Calculated properties

| Formula | Symmetry | Case | experiment | Functional | Result |
|---|---|---|---|---|---|
| TiS2 | P63/mmc, #194 | P = 4 GPa | TiS2 (C6 (CdI2 type), P-3m1) at ambient pressure: optical gap 0.7 eV (298 K, near-stoichiometric, slightly Ti-rich) | r²SCAN | calculated band gap 0.00 eV |
| HfFePd | P-62c, #190 | - | - | GGA-PBE | magnetic moment 0.72 μB/atom |
| YSi2 | P6/mmm | +3% biaxial strain in the (0001) plane, other dimensions held | - | PET-OMAD-S (machine-learned potential) | energy relative to the unstrained cell 21.35 meV/atom; mean in-plane stress, positive in tension 5.846 GPa |
| Y3Al2GaO9 | P-3m1, #164 | - | - | MACE-MPA-0 (machine-learned potential) | volume 10.6 Å³/atom |
| CrTi2HfN4 | P2/m | +0.8% biaxial strain in the (001) plane | - | PET-OMat-S (machine-learned potential) | volume 10.1 Å³/atom |
| h-BN | P63/mmc, #194 | +2.4% (0001) biaxial strain | BN (hexagonal (layered), P63/mmc): smallest direct gap 6.42 eV (film, 300 K, photocurrent excitation spectroscopy) | GW (G0W0@PBEsol) | calculated smallest direct gap 4.868 eV |
| MnFeNi6 | Fm-3m, #225 | -0.75% (001) biaxial strain | - | MEAM (force field) | energy relative to the unstrained cell 0.869 meV/atom; mean in-plane stress, positive in tension -1.667 GPa |
| HfSiC2 | P63mc | -1.5% biaxial strain in the (0001) plane | - | GGA-PBEsol | lattice constant a 3.294 Å; lattice constant c 10.86 Å; density 7.501 g/cm³; mean distance to the nearest neighbour 1.939 Å; shortest distance from C to its first shell of neighbours 1.858 Å; longest distance from C to its first shell of neighbours 2.231 Å |